Calculated properties

Within PET-OMat-S (machine-learned potential), tetragonal AlCoCuTi in P4mm, #99 (ε_biax = -0.8% in the (001) plane) is found to have a volume of 13 Å³ per atom. Within MS2, trigonal magnesium germanium nitride in P3m1, #156 (ε_biax = -1.5% in the (0001) plane) is found to have a volume of 12 Å³ per atom. NbTi3O8 in Pmm2 (+3% biaxial strain in the (100) plane) was studied in PBEsol, where its volume equals 18 Å³ per atom. Within MACE-MPA-0+D3(BJ) (machine-learned potential), cubic O6PbSrTi2 in Fm-3m, #225 is found to have a volume of 12 Å³ per atom. Within PBEsol, orthorhombic Al3N4Y in Pmmm, #47 is found to have a volume of 10 Å³ per atom. Co7Cu in C2/m (+1% uniaxial strain along [001]) was studied in MACE-MPA-0 (machine-learned potential), where its volume equals 11 Å³ per atom. Within MACE-MPA-0 (machine-learned potential), monoclinic Cd3GeIn2O8 in Cm, #8 (uniaxially strained by -2% along [100]) is found to have a volume of 14 Å³ per atom. In4P3As in Amm2 was studied in GFN1-xTB (tight binding), where its volume equals 27 Å³ per atom. cubic indium trifluoride in Pm-3m, #221 was studied in PBE, where its volume equals 18 Å³ per atom. When InF3 (R-3c) is measured, the volume is 15.19 Å³/atom (diffraction). cubic carbon in Ia-3, #206 was studied in r²SCAN, where its volume equals 6 Å³ per atom. As measured, C (Fd-3m) has a volume of 5.67 Å³/atom (293 K, diffraction). Within PBE+D3(BJ), trigonal Sb3Se2Te in P-3m1, #164 is found to have a volume of 28 Å³ per atom. tetragonal Fe2PdRu in P4/mmm, #123 (ε_biax = +0.75% in the (100) plane) was studied in PBEsol (remark: not the ground state), where its volume equals 13 Å³ per atom. Within PET-OMat-S (machine-learned potential), L12 PdAu3 in Pm-3m is found to have a volume of 17 Å³ per atom. WTi2SnS8 in C2/m (-2% uniaxial strain along [001]) was studied in GFN1-xTB (tight binding), where its volume equals 18 Å³ per atom. Within rev-vdW-DF2, trigonal C3GeSn4 in P3m1, #156 (uniaxially strained by +1% along [1-100]) is found to have a volume of 19 Å³ per atom. gallium monophosphide (uniaxially strained by -1% along [110]) was studied in PBE+D3, where its volume equals 20 Å³ per atom. When unstrained GaP (F-43m) is measured, the volume is 20.24 Å³/atom (diffraction).